First-principles data

## Au2CdZn in P4/mmm, started as Cmmm
LDA (VWN) results
electronic DOS in a window of about ±0.2 eV centered on the Fermi energy: 0.237 states/eV per atom

## WZ InP
r2SCAN+D3(BJ) results
calculated direct gap E_g,dir: 1.108 eV
observed: InP (P63mc): band gap = 1.42 eV (nanostructure, 300 K, photoluminescence)

## Ta5Sn3 in I4/mcm
r2SCAN+rVV10 results
remark: doubtful: the average over energy may be far from the value at the Fermi level itself, and can even change the other way
electronic DOS in a window of about ±0.4 eV centered on the Fermi energy: 0.511 states/eV per atom

## Co3PtNi4 in Cm
DFT-r2SCAN results
net magnetic moment μ: 1.11 μB/atom